With DFT (PBEsol), we obtain for Al3Ni2Sc (space group No. 164) a crystal density of 4.721 g/cc, an average nearest-neighbor distance of 2.532 Å, a cell length a of 4.168 Å, a c-axis length of 5.689 Å, an avg. distance from Sc to its 8 NNs of 2.848 Å and an avg. distance from Ni to its 8 NNs of 2.606 Å.
Calculations on AlAsIn2P2 (space group No. 156) with DFT (PBE) (remark: without LO-TO splitting) yield a maximum zone-center phonon frequency (no LO-TO splitting) of 409 cm⁻¹.
With optB88-vdW, we obtain for the neutral V_Se defect (site 3 of 7) in SSe7W4 (space group No. 156) (36-site supercell, all Δμ = 0 relative to the elemental phases) (remark: doubtful: it includes the strain energy of another functional's geometry) a formation energy E_f of 2.62 eV.
With DFT (PBEsol), we obtain for PtCuAl2 (space group P21) an E_f of -0.63 eV/atom.
Calculations on a (11-20)-oriented surface of rhombohedral perovskite lanthanum gallate (film 5.5 angstroms in thickness) with MACE-MPA-0+D3(BJ) (machine-learned potential) yield a surface energy of 1.23 J m⁻².
Calculations on titanium orthosilicate (space group No. 26) with r2SCAN meta-GGA yield a cell length a of 5.629 Å, a unit-cell edge length b of 7.530 Å, a crystal density of 2.141 g/cc, an average nearest-neighbor distance of 1.679 Å and a shortest interatomic distance of 1.615 Å.
With SevenNet-l3i5 (machine-learned potential), we obtain for Al2AsP (space group No. 26) a volume per atom of 22.0 Å^3/atom.
With HSE06@PBE, we obtain for a (0001) film of Ge3N4 (about 8 Å thick, with Sb for the outermost N) a calculated band gap of 1.36 eV.
With DFT (PBE), we obtain for the (110) surface of MnAu2Al (space group Fm-3m) (6.8 Å film) an average nearest-neighbor distance of 2.761 Å, a vertical distance between the film's topmost and bottommost nuclei of 4.718 Å and a shortest interatomic distance of 2.744 Å.
With PET-MAD-S 1.6 (machine-learned potential), we obtain for a neutral W vacancy in TaWN2 (space group P-6m2) (36-atom cell, from the pure elements) a formation energy E_f of -2.65 eV.
With PET-OMat-S (machine-learned potential), we obtain for Ga3In9La2 (space group No. 8) a bulk elastic modulus of 47 GPa.
With DFT (PBEsol), we obtain for C2N2Ti3V (space group No. 160) an E_f of -1.31 eV/atom.
Calculations on Ba2O9Sn3Sr (space group No. 164) with r2SCAN meta-GGA yield an electron effective mass m* of 0.20 m₀.
Calculations on a two-dimensional (2D) nanosheet of HfSe4Sn with DFT (PBEsol) yield a WF of 5.81 eV.
Calculations on GeSi2 (space group No. 15) with r2SCAN meta-GGA yield a calculated band gap of 0.60 eV.
Experiment gives ClHOPb (C2/m) a = 10.865, b = 4.006, c = 7.233 Å (crystal structure refinement, on the paper's own axes) and a density of 6.05 g/cm³ (paralaurionite, 288 K). Calculations on paralaurionite (ClHOPb) with rev-vdW-DF2 yield a cell length a of 10.87 Å, a unit-cell edge length b of 4.006 Å, a c-axis length of 7.240 Å, a crystal density of 6.138 g/cc, an average nearest-neighbor distance of 1.764 Å and a conventional-cell β of 117.0 degrees.
With PBE+D3(BJ), we obtain for a two-dimensional (2D) nanosheet of silicon arsenide a calculated band gap of 1.71 eV.
Calculations on the neutral Al_B defect in AlAs2B (space group No. 115) (supercell size: 32 atoms) with DFT (PBE) yield an average outward relaxation of the first-neighbor shell around the defect of 0.284 Å and a maximum host-atom displacement Δr_max of 0.287 Å.
Calculations on a (100)-oriented surface of CHf2N (space group No. 12) (film 4.9 angstroms in thickness) with DFT (PBEsol) (remark: doubtful: it includes the strain energy of another functional's geometry) yield a surface energy of 3.78 J m⁻².
With DFT (PBE), we obtain for C3GeO16Si4 (space group No. 5) an electron effective mass m* of 0.79 m₀.
Calculations on CsCl-type CoGa with DFT (PBE) yield a DOS within ~0.2 eV of EF of 0.627 states/eV per atom and a mean magnitude of the group velocity on the Fermi surface of 2.635 10⁵ m/s.
Calculations on the (0001) surface of Ag3As (space group P63/mmc) (7.2 Å film) with RPBE (remark: doubtful: it includes the strain energy of another functional's geometry) yield a surface energy of 0.43 J m⁻².
In experiments on SrS (Fm-3m), the volume is 27.26 Å³/atom (diffraction). Calculations on rock salt strontium sulfide (space group No. 225) with r2SCAN meta-GGA yield a volume per atom of 27.6 Å^3/atom.
With DFT-LDA, we obtain for GeN2OSi (space group No. 4) (remark: doubtful: it includes the strain energy of another functional's geometry) an E_f of -1.35 eV/atom.